First-principles data

We ran r2SCAN+rVV10 on Sc2ClF5 [Amm2] and found that its shear modulus is 17 GPa and its elastic modulus (E) is 42 GPa.
When LiGaO2 [Pmc21] is calculated with r2SCAN, the shear modulus is 50 GPa and the elastic modulus (E) is 130 GPa.
When GdB6 (gadolinium hexaboride) [Pm-3m] is calculated with r2SCAN, the shear modulus is 102 GPa and the elastic modulus (E) is 258 GPa. As measured, it has a Young's modulus of 209 GPa (polycrystal, 96.7% dense).
We ran r2SCAN on K3BAs2 [Immm] and found that its shear modulus is 6 GPa and its elastic modulus (E) is 17 GPa.
When Ni6SiO8 [Fm-3m] is calculated with r2SCAN+U, the shear modulus is 106 GPa and the elastic modulus (E) is 269 GPa.
We ran r2SCAN on Ca2In [Pnma] and found that its shear modulus is 18 GPa and its elastic modulus (E) is 45 GPa.
We ran r2SCAN on Mo6Ir [R-3] and found that its shear modulus is 106 GPa and its elastic modulus (E) is 284 GPa.
When BiInTe2 [R-3m] is calculated with r2SCAN+rVV10, the shear modulus is 25 GPa and the elastic modulus (E) is 61 GPa.
We ran r2SCAN+rVV10 on magnesium scandium selenide spinel and found that its shear modulus is 23 GPa and its elastic modulus (E) is 61 GPa.
When BaGe2 (barium digermanide) [Cmmm] is calculated with r2SCAN, the shear modulus is 20 GPa and the elastic modulus (E) is 51 GPa.
We ran r2SCAN+rVV10 on half-Heusler LaPdBi and found that its shear modulus is 36 GPa and its elastic modulus (E) is 95 GPa. Experimentally, it has a Young's modulus of 83 GPa (half-Heusler, polycrystal, PEM).
We ran r2SCAN on Y2NiSi3 [C222_1] and found that its shear modulus is 76 GPa and its elastic modulus (E) is 186 GPa.